DFT results

Task: estimate the optB88-vdW result for MoSr<sub>2</sub>H<sub>2</sub> [Fmmm, no. 69].
Answer: average DOS within approximately ±0.4 eV of the Fermi level 0.733 states/eV per atom, DOS spin polarization near E<sub>F</sub> -59.08 % and largest atomic spin magnetic moment 3.018 Bohr magnetons

Q: What does HSE06 give for ZnMg<sub>3</sub>Ba<sub>4</sub>Ge<sub>4</sub> [I-42m, no. 121]?
A: The average DOS within approximately ±0.4 eV of the Fermi level is 0.087 states/eV per atom, the Γ-point frequency of the computational cell's topmost phonon branch is 264.5 cm^-1 and the ΔH<sub>mix</sub> relative to BaMgGe (P4/nmm) and BaZnGe (P4/nmm) is 5.834 meV/atom.

Task: estimate the LDA result for PtMn [Pmma, no. 51].
Answer: average DOS within approximately ±0.4 eV of the Fermi level 0.745 states/eV per atom and largest atomic spin magnetic moment 3.056 Bohr magnetons
Experimentally, PtMn (P4/mmm) has an ordered moment of 4.3 μB (powder, for Mn, 295 K, neutron diffraction).

Q: What does rev-vdW-DF2 give for Ti<sub>2</sub>TaN<sub>3</sub> [P31m, no. 157]?
A: The average DOS within approximately ±0.4 eV of the Fermi level is 0.695 states/eV per atom.

Task: estimate the LDA result for Ta2NiAl3 [P63/mmc] (at 20 GPa).
Answer: average DOS within approximately ±0.4 eV of the Fermi level 0.388 states/eV per atom

Task: estimate the optB86b-vdW result for NbTe<sub>2</sub> [P6<sub>3</sub>/mmc, no. 194].
Answer: average DOS within approximately ±0.4 eV of the Fermi level 0.667 states/eV per atom

Q: What does optB86b-vdW give for Ga<sub>2</sub>InN<sub>2</sub>Sb [P1, no. 1]?
A: The average DOS within approximately ±0.4 eV of the Fermi level is 0.191 states/eV per atom.

Q: What does r²SCAN give for CoVAs [P4/nmm, no. 129]?
A: The average DOS within approximately ±0.4 eV of the Fermi level is 1.029 states/eV per atom and the Γ-point frequency of the computational cell's topmost phonon branch is 323.9 cm^-1.

Q: What does PBEsol give for GaAl<sub>3</sub>Co<sub>6</sub>Sr<sub>2</sub> [P-6m2, no. 187]?
A: The average DOS within approximately ±0.4 eV of the Fermi level is 1.113 states/eV per atom, the DOS spin polarization near E<sub>F</sub> is -51.72 %, the G<sub>VRH</sub> is 60.46 GPa, the VRH Young's modulus is 153.8 GPa, the Γ-point frequency of the computational cell's topmost phonon branch is 389.0 cm^-1 and the largest atomic spin magnetic moment is 0.784 Bohr magnetons.

Task: estimate the BLYP result for Ir<sub>2</sub>SrGe<sub>2</sub> [Fmmm, no. 69].
Answer: average DOS within approximately ±0.4 eV of the Fermi level 0.314 states/eV per atom

Q: What does r²SCAN give for SnAlGa<sub>4</sub>Ni<sub>6</sub> [I4/mmm, no. 139]?
A: The average DOS within approximately ±0.4 eV of the Fermi level is 0.367 states/eV per atom.

Q: What does rVV10 give for Sn<sub>3</sub>V<sub>2</sub>S<sub>7</sub>Se<sub>3</sub> [P3m1, no. 156]?
A: The average DOS within approximately ±0.4 eV of the Fermi level is 0.399 states/eV per atom, the DOS spin polarization near E<sub>F</sub> is 75.00 % and the largest atomic spin magnetic moment is 1.208 Bohr magnetons.

Task: estimate the r²SCAN result for In<sub>2</sub>Mg [Cmmm, no. 65].
Answer: average DOS within approximately ±0.4 eV of the Fermi level 0.383 states/eV per atom, ħω_p (directional average) 9.385 eV and direction-averaged ρλ 8.328 10⁻¹⁶ Ω m²

Q: What does BLYP give for BiSnCdSb [Cm, no. 8]?
A: The average DOS within approximately ±0.4 eV of the Fermi level is 0.309 states/eV per atom.

Task: estimate the LDA result for Bi<sub>3</sub>In<sub>2</sub>SbTe<sub>2</sub> [P1, no. 1].
Answer: average DOS within approximately ±0.4 eV of the Fermi level 0.340 states/eV per atom

Task: estimate the GAM result for Pb<sub>4</sub>GaZnCo<sub>6</sub> [P6/mmm, no. 191].
Answer: average DOS within approximately ±0.4 eV of the Fermi level 1.226 states/eV per atom, DOS spin polarization near E<sub>F</sub> -69.34 % and largest atomic spin magnetic moment 1.641 Bohr magnetons

Task: estimate the LDA result for Ca<sub>4</sub>TeSIBr [P2/m, no. 10].
Answer: average DOS within approximately ±0.4 eV of the Fermi level 0.450 states/eV per atom, Γ-point frequency of the computational cell's topmost phonon branch 272.5 cm^-1 and ΔH<sub>mix</sub> relative to Ca<sub>4</sub>TeSI<sub>2</sub> (P2/m) and Ca<sub>4</sub>TeSBr<sub>2</sub> (P2/m) 17.12 meV/atom

Q: What does SG4 give for Al<sub>5</sub>Rh [I4/mcm, no. 140]?
A: The average DOS within approximately ±0.4 eV of the Fermi level is 0.337 states/eV per atom.

Task: estimate the PBEsol result for Pt<sub>2</sub>Pd<sub>2</sub>Ge [Pm, no. 6].
Answer: average DOS within approximately ±0.4 eV of the Fermi level 0.583 states/eV per atom, Γ-point frequency of the computational cell's topmost phonon branch 268.1 cm^-1 and ΔH<sub>mix</sub> relative to Pd<sub>4</sub>Ge (Cmmm) and Pt<sub>4</sub>Ge (Cmmm) -13.56 meV/atom

Q: What does HSE06 give for AgMnCaGe<sub>2</sub> [F222, no. 22]?
A: The average DOS within approximately ±0.4 eV of the Fermi level is 0.224 states/eV per atom, the DOS spin polarization near E<sub>F</sub> is 0.15 %, the largest atomic spin magnetic moment is 4.350 Bohr magnetons and the ΔH<sub>mix</sub> relative to CaAg<sub>2</sub>Ge<sub>2</sub> (I4/mmm) and CaMn<sub>2</sub>Ge<sub>2</sub> (I4/mmm) is -28.62 meV/atom.

Task: estimate the LAK result for Pd3O8 [R-3] (on the lattice of Ni3O8).
Answer: average DOS within approximately ±0.4 eV of the Fermi level 0.454 states/eV per atom

Task: estimate the r²SCAN result for InBa<sub>5</sub> [P4/mmm, no. 123].
Answer: average DOS within approximately ±0.4 eV of the Fermi level 1.391 states/eV per atom and Γ-point frequency of the computational cell's topmost phonon branch 95.19 cm^-1

Q: What does PBEsol give for L12 FePt<sub>3</sub> [Pm-3m, no. 221]?
A: The average DOS within approximately ±0.4 eV of the Fermi level is 1.106 states/eV per atom, the DOS spin polarization near E<sub>F</sub> is -38.84 %, the Γ-point frequency of the computational cell's topmost phonon branch is 221.0 cm^-1 and the largest atomic spin magnetic moment is 3.269 Bohr magnetons.
Measurements on FePt3 (Pm-3m) find an ordered moment of 3.3 μB (for Fe).

Task: estimate the r²SCAN result for In<sub>3</sub>Rh<sub>4</sub>Pd<sub>2</sub>Gd<sub>3</sub> [Imm2, no. 44].
Answer: average DOS within approximately ±0.4 eV of the Fermi level 0.544 states/eV per atom, DOS spin polarization near E<sub>F</sub> 4.74 %, Γ-point frequency of the computational cell's topmost phonon branch 169.4 cm^-1 and largest atomic spin magnetic moment 7.098 Bohr magnetons

Task: estimate the LDA result for PtNi<sub>5</sub>B<sub>6</sub> [Cm, no. 8].
Answer: average DOS within approximately ±0.4 eV of the Fermi level 0.315 states/eV per atom

Q: What does vdW-DF3-opt2 give for Al<sub>4</sub>YZn [P-3m1, no. 164] (lattice fixed to that of MgYAl<sub>4</sub>)?
A: The average DOS within approximately ±0.4 eV of the Fermi level is 0.481 states/eV per atom.

Task: estimate the rVV10 result for AlB2-type TiB<sub>2</sub> [P6/mmm, no. 191].
Answer: average DOS within approximately ±0.4 eV of the Fermi level 0.142 states/eV per atom

Q: What does EV93 give for Cd5Sn3Se8 [R-3m]?
A: The average DOS within approximately ±0.4 eV of the Fermi level is 0.143 states/eV per atom.

Q: What does r2SCAN+SOC give for Mo<sub>3</sub>Nb<sub>2</sub> [Fmmm, no. 69]?
A: The average DOS within approximately ±0.4 eV of the Fermi level is 0.539 states/eV per atom.

Q: What does BEEF-vdW give for Ta2VN3 [P63/mmc]?
A: The average DOS within approximately ±0.4 eV of the Fermi level is 0.401 states/eV per atom.

Q: What does r²SCAN give for Hf2TiPt9 [P-3m1]?
A: The average DOS within approximately ±0.4 eV of the Fermi level is 0.424 states/eV per atom, the Γ-point frequency of the computational cell's topmost phonon branch is 200.7 cm^-1 and the ΔH<sub>mix</sub> relative to TiPt<sub>3</sub> (Pm-3m) and HfPt<sub>3</sub> (Pm-3m) is 6.881 meV/atom.

Q: What does PBEsol give for AgY [Pm-3m, no. 221]?
A: The average DOS within approximately ±0.4 eV of the Fermi level is 0.826 states/eV per atom, the G<sub>VRH</sub> is 29.68 GPa, the VRH Young's modulus is 78.74 GPa, the C11 is 102.5 GPa, the C12 is 62.33 GPa and the C44 is 38.53 GPa.
Experiment gives it a C11 of 102.4 GPa (300 K, experiment quoted from Morris et al. 2004), a C12 of 54 GPa (300 K, experiment quoted from Morris et al. 2004) and a C44 of 37.2 GPa (300 K, experiment quoted from Morris et al. 2004).